1. GaAl6N4As3 (R3m): DFT-LDA mean atomic volume 15 Å^3/atom
2. Pt3Pd5 (R-3m): hybrid DFT (HSE06) mean atomic volume 15 Å^3/atom
3. bismuth tribromide (C2/m): rVV10 lowest zone-center optical phonon frequency (negative if imaginary) 33.32 cm^-1
4. AgBSe2 (I-42d): TASK electron band mass 0.24 m0
5. delta-AuSn (P63/mmc), +2% uniaxial strain along [1-100]: SevenNet-l3i5 (machine-learned potential) mean atomic volume 24 Å^3/atom [experiment: unstrained AuSn (P63/mmc): volume = 22.35 Å³/atom (diffraction)]
6. AuNi7 (Fm-3m): PET-OMat-S (machine-learned potential) mean atomic volume 12 Å^3/atom
7. Ca2AgCuS4 (C2/m): DFT (PBEsol) lowest zone-center optical phonon frequency (negative if imaginary) 41.01 cm^-1
8. CaZrCo2 (P4/mmm): MACE-MPA-0 (machine-learned potential) formation energy from the elements 0.0 eV/atom
9. SrCaBi3 (C2/c): DFT (PBEsol) bulk modulus 40 GPa
10. pentacopper silicide (P-62m), -3% [11-20] uniaxial strain, lateral dimensions fixed: hybrid DFT (HSE06) theoretical Eg 0.0 eV
11. ZnO (F-43m): WC mean atomic volume 12 Å^3/atom [experiment: ZnO (P63mc): volume = 11.80 Å³/atom (diffraction)]
12. MgCd3S3Te (Pmn2_1): hybrid DFT (HSE06) theoretical lowest direct bandgap 2.353 eV